FeNiCu2 in I-4m2 / LDA / bulk modulus B: 211 GPa
Y3ScIn4O12 in Pm / HSE06 / mean atomic volume: 12.7 Å³/atom
lead zirconium oxide in P2_1/m, [010] axis strained uniaxially by +2.4% / HSE06 / mean atomic volume: 14.1 Å³/atom [lab value: unstrained PbZrO3 (Pbam): volume 14.27 Å³/atom (100 K, diffraction)]
MnB2GeO6 in R-3, moments aligned ferromagnetically / HISS / largest local magnetic moment (spin contribution): 4.533 μ_B